1. SiS2F5 [C2/m]: r2SCAN+D3(BJ) density of states N(E) averaged over approximately EF ± 0.4 eV 0.136 states/eV per atom, largest normal-mode wavenumber at the simulation cell's Brillouin-zone center 781.1 cm⁻¹
2. Ta₃AlB₈ [P6/mmm, no. 191]: r2SCAN meta-GGA cell volume per atom 9.0 Å³ per atom
3. InBN₂ [P4̄m2, no. 115]: GGA-PBEsol second-order elastic constant C13 155.2 GPa, second-order elastic constant C33 428.6 GPa, second-order elastic constant C44 118.6 GPa, polycrystalline Poisson's ratio ν (Hill average) 0.279, longitudinal sound speed in the polycrystalline material 7.590 km s⁻¹, aggregate shear-wave velocity VS 4.202 km s⁻¹
4. PdLiIn₂ [Fm3̄m, no. 225]: r2SCAN meta-GGA electron-phonon resistivity at 300 K 9.7 μΩ-cm
5. Rb₂NaInF₆ [I4/m, no. 87], +1.2% biaxial strain parallel to (110): GGA-PBEsol elastic strain energy 1.157 meV atom⁻¹, average in-plane normal stress (+ tensile, − compressive) 0.915 GPa
6. RaMgPH [P3m1, no. 156], (0001) in-plane biaxial strain of +1%, no out-of-plane cell relaxation: rVV10+SOC (remark: without LO-TO splitting) ω_max(Γ) 1002 cm⁻¹
7. InAlP₂ [P4̄m2, no. 115], -3% biaxial strain parallel to (100): GGA-PBEsol elastic strain energy 19.03 meV atom⁻¹, average in-plane normal stress (+ tensile, − compressive) -4.484 GPa
8. Au2MgZn [P4/mmm]: HSE06 hybrid DFT second-order elastic constant C33 121.1 GPa, second-order elastic constant C44 57.43 GPa, polycrystalline Poisson's ratio ν (Hill average) 0.351
9. V₂S₃Te [P3m1, no. 156]: r2SCAN+rVV10 magnetic moment per atom 0.39 Bohr magnetons per atom
10. V₃Al [P4/mmm, no. 123]: HSE03 calculated band gap Eg 0.00 eV [measured: V3Al (A15, Pm-3n): band gap 0 eV (a metal, no gap)]
11. KAuI₂ [P6₃/mmc, no. 194]: optB86b-vdW formation enthalpy -0.89 eV per atom
12. PbO [Pnma, no. 62], at p = 3 GPa: rev-vdW-DF2 (remark: doubtful; without LO-TO splitting) ω_max(Γ) 513 cm⁻¹
13. CuC₄N₂H₄Cl₂ [C2/m, no. 12]: r2SCANh calculated band gap Eg 2.35 eV
14. CaAuAg₃ [I4mm, no. 107]: PET-OMat-S (machine-learned potential) (remark: without LO-TO splitting) ω_max(Γ) 161 cm⁻¹
15. MoWPt₈ [P4/m, no. 83]: EAM (force field) G_VRH 43.13 GPa, VRH Young's modulus 121.8 GPa, largest normal-mode wavenumber at the simulation cell's Brillouin-zone center 169.0 cm⁻¹, ΔH_mix relative to MoPt₄ (I4/m) and WPt₄ (I4/m) -0.462 meV atom⁻¹, polycrystalline Poisson's ratio ν (Hill average) 0.412, longitudinal sound speed in the polycrystalline material 3.819 km s⁻¹
16. La₂Ru₂Zn [Immm, no. 71]: GGA-PBEsol density of states N(E) averaged over approximately EF ± 0.2 eV 0.602 states/eV per atom
17. perovskite LaScO₃, +1.6% biaxial strain parallel to (001): RS-DDH calculated band gap Eg 6.30 eV [measured: unstrained LaScO3 (Pnma): band gap 6.0 eV (onset of optical conductivity)]
18. TaPd₂ [Cmcm, no. 63], (001) in-plane biaxial strain of +1.6%, no out-of-plane cell relaxation: HSE06 hybrid DFT (remark: doubtful) calculated band gap Eg 0.00 eV
19. La3CuSnSe7 [P63], -1.5% uniaxial strain along [11-20]: r2SCAN+rVV10 cell volume per atom 26.1 Å³ per atom
20. NaLiAg₂Sr₂S₄ [Cm, no. 8]: BEEF-vdW cell volume per atom 23.2 Å³ per atom
21. Cs2SrCdBi2 [P-4m2]: SevenNet-l3i5 (machine-learned potential) second-order elastic constant C44 2.52 GPa, polycrystalline Poisson's ratio ν (Hill average) 0.328, longitudinal sound speed in the polycrystalline material 1.581 km s⁻¹, aggregate shear-wave velocity VS 0.801 km s⁻¹, elastic-constant Debye temperature TD 75.30 K
22. ZrGeO₄ [Cmmm, no. 65], -3% biaxial strain parallel to (001): DD-PBE0 calculated band gap Eg 3.72 eV
23. WCu₄ [I4/m, no. 87]: r2SCAN meta-GGA electron-phonon resistivity at 300 K 35.8 μΩ-cm
24. Ti₂Zr₂N₃ [C2/m, no. 12], at the lattice parameters of Ti₂V₂N₃: GGA-PBEsol density of states N(E) averaged over approximately EF ± 0.2 eV 0.345 states/eV per atom